Computed values

Crystal & Symmetry & Theory & Average volume per atom [Å^3/atom] & experimental value \\
\hline
K3PdO2 & Pnma & r²SCAN & 22 & - \\
Cr1 O4 V1 & Pmn2₁, #31 & r²SCAN+U & 10 & Cr1 O4 V1 (Cmcm): volume = 11.38 Å³/atom (diffraction) \\